HISS gives MgMoO4 (magnesium molybdenum oxide) (space group C2/c, #15) a calculated direct gap E_g,dir of 5.433 eV and an orientationally averaged effective hole mass (harmonic average) of 2.320 m0. As measured, MgMoO4 (C2/m) has a band gap of 4.97 eV (single crystal, optical absorption edge).